Simulation summary

crystal & space group & case & theory & remark & volume [Å³/atom] & experiment \\
\hline
YRh$_2$Ge$_2$ & I4/mmm, tetragonal & - & PBEsol & - & 17.1 & volume = 17.18 Å³/atom (diffraction) \\
10H-ZnS & P6$_3$mc, hexagonal & +0.8% (0001) biaxial strain & r²SCAN & - & 19.8 & unstrained ZnS (10-layer polytype, P63mc): volume = 19.76 Å³/atom (diffraction) \\
Pb2HfTiO6 & R3m & - & PBEsol & - & 13.2 & - \\
BaSrTi$_2$O$_6$ & Amm2, orthorhombic & - & PBEsol & - & 12.2 & - \\
YInGeMoS$_8$ & I$\bar{4}$m2, tetragonal & - & PET-MAD-S 1.6 (machine-learned potential) & - & 24.6 & - \\
AlB$_3$N$_4$ & Imm2, orthorhombic & - & GFN1-xTB (tight binding) & doubtful: it relaxed to a cell whose proportions differ from the given one's by over 8% & 11.5 & - \\
MgGaAlSe$_4$ & I$\bar{4}$, tetragonal & pressure: 1 GPa & PBEsol & - & 24.3 & - \\
body-centered cubic W & - & - & PBEsol & - & 15.7 & volume = 15.85 Å³/atom (diffraction) \\
Zn$_2$MnSi & Fm$\bar{3}$m, cubic & pressure: 12 GPa & LDA & doubtful & 12.0 & - \\
Sc & R-3m & +2% biaxial strain in the (0001) plane & LDA & - & 23.1 & unstrained Sc (P63/mmc): volume = 25.00 Å³/atom (diffraction) \\
SnSi$_5$Ge$_5$C & Pm, monoclinic & ε_[100] = +1%, uniaxial & PBEsol & - & 20.3 & - \\
Mg$_3$ZnS$_4$ & Pm$\bar{3}$m, cubic & - & r²SCAN & - & 17.2 & - \\
cubic GeTe & Fm-3m & - & r²SCAN & - & 26.7 & volume = 27.16 Å³/atom (diffraction) \\
SnSiO$_4$ & Pmma, orthorhombic & pressure: 3 GPa & rigid-ion Morse (force field) & - & 21.7 & - \\
PbSiAs$_2$ & R3m, rhombohedral & - & PBE+D3(BJ) & - & 28.4 & - \\
AuSbAsCl & R3m & - & PBEsol & - & 23.6 & - \\
Ge$_3$Hf$_3$N$_8$ & P$\bar{6}$, hexagonal & -3% (0001) biaxial strain & PBE & - & 14.3 & - \\
1T-HfSe2 & P-3m1 & -3% biaxial strain in the (0001) plane & optB86b-vdW & - & 23.7 & - \\
cubic GaSb & - & ε_[001] = +1%, uniaxial & MACE-MPA-0 (machine-learned potential) & - & 29.9 & - \\
InGa4P5 & R3m & - & LDA & - & 20.6 & - \\
SnSiPAs & R3m, rhombohedral & - & rev-vdW-DF2 & - & 22.7 & - \\
Ba$_2$LiScO$_4$ & P4/mmm, tetragonal & -1% (001) biaxial strain & MACE-MPA-0 (machine-learned potential) & - & 17.4 & - \\
Ga$_2$Al$_3$As$_5$ & I$\bar{4}$m2, tetragonal & -1.6% (001) biaxial strain & CHGNet 0.3.0 (machine-learned potential) & - & 23.5 & - \\
CoNiAl & I4mm, tetragonal & - & PBE & - & 11.6 & - \\